At the PBEsol level, layered LiNiO2 (R-3m, no. 166) (+3.6% (0001) biaxial strain, out-of-plane dimension fixed) shows a mean distance to the closest neighbouring atom of 2.025 angstrom, a distance from nickel to the closest atom in its first coordination shell of 1.977 angstrom and a largest Ni–ligand distance in the first coordination shell of 1.977 angstrom.
At the PBEsol level, VNbO4 (Cmmm, no. 65) (uniaxially strained by +3% along [010]) shows a N(E) within ~0.2 eV of EF of 0.552 states/eV per atom, a spin polarization ratio near the Fermi energy of 82.25 % and a largest local spin magnetic moment μ_spin of 1.285 μ_B.
According to PBEsol, PtCo2NiSi4 (Pm) has a N(E) within ~0.2 eV of EF of 0.278 states/eV per atom.
At the LDA level, Sc3LaB (Pm-3m, no. 221) (at the lattice parameters of Sc3LaN) shows a calculated energy band gap of 0.00 eV.
At the MACE-MPA-0 (machine-learned potential) level, Rb2Y2S3O (Pm, no. 6) (remark: without LO-TO splitting) shows a top zone-centre optical mode of 364 cm^-1.
According to PBE, Hf3Nb2 (P3m1, no. 156) has a N(E) within ~0.2 eV of EF of 1.324 states/eV per atom.
At the B3LYP level, PbZnS2 (P3m1, no. 156) shows a calculated Eg^dir of 2.793 eV.
At the GFN1-xTB (tight binding) level, rock salt GaAs (Fm-3m, no. 225) shows an incompressibility of 68 GPa. As measured, GaAs (F-43m) has a bulk modulus of 75.4 GPa (single crystal, 298 K, from single-crystal elastic constants).
At the LDA level, an atomically thin sheet of InSe (remark: without LO-TO splitting) shows a top zone-centre optical mode of 232 cm^-1.
At the rSCAN level, NbN (Fm-3m, no. 225) shows a N(E) within ~0.2 eV of EF of 0.459 states/eV per atom and an average band velocity magnitude at EF of 8.829 10⁵ m/s.
At the PBE0 level, Na2MnF6 (Fm-3m, no. 225) shows a largest local spin magnetic moment μ_spin of 2.872 μ_B.
According to PBEsol, Sn3N4 (I-43d) (remark: without LO-TO splitting) has a top zone-centre optical mode of 699 cm^-1.
At the PET-OMAD-S (machine-learned potential) level, LiOsO3 (R-3c, no. 167) ((0001) plane strained biaxially by +0.75%) shows a cell volume per atom of 9.8 Å³/atom.
At the PBEsol level, Mo2Co (Fm-3m, no. 225) shows a N(E) within ~0.2 eV of EF of 1.252 states/eV per atom and an average band velocity magnitude at EF of 3.438 10⁵ m/s.
According to PBE0@PBE, ordered Sn0.5Ge0.5N (Ima2, no. 46) ((001) plane strained biaxially by +0.5%) has a calculated Eg^dir of 2.846 eV.
According to PBE, ScGaO3 (Pnma, no. 62) has a calculated energy band gap of 4.03 eV.
According to SCAN, ordered PbGe0.75Sn0.25 (R3m, no. 160) has a calculated energy band gap of 0.00 eV.
At the PBEsol level, YSc3In3N7 (R3m, no. 160) shows a cell volume per atom of 12.2 Å³/atom.
According to PBE, LaNbO4 (P-4m2, no. 115) has a cell volume per atom of 12.8 Å³/atom. Experiment gives LaNbO4 (C2/c) a volume of 13.85 Å³/atom (diffraction).
According to Tersoff (force field), GeSi2 (P3m1, no. 156) ((11-20) plane strained biaxially by -2.4%) has a strain energy of 15.19 meV per atom and an average of the two in-plane principal stresses (tension taken as positive) of -5.014 GPa.
According to PBEsol, CsYHgSe3 (Cmcm, no. 63) ((001) plane strained biaxially by +1%) has a reciprocal of the direction-averaged inverse hole effective mass of 0.399 mₑ, a strain energy of 0.989 meV per atom and an average of the two in-plane principal stresses (tension taken as positive) of 0.547 GPa.
At the PBEsol level, NaLaS2 (R-3m) shows an electron band mass of 0.62 mₑ.
According to LDA, GaInNSb (P4/mmm, no. 123) (remark: without LO-TO splitting) has a top zone-centre optical mode of 262 cm^-1.
At the vdW-DF-cx level, ordered Mg0.5Zn0.5O (Pm, no. 6) ((010) plane strained biaxially by -1%) shows an electron band mass of 0.26 mₑ.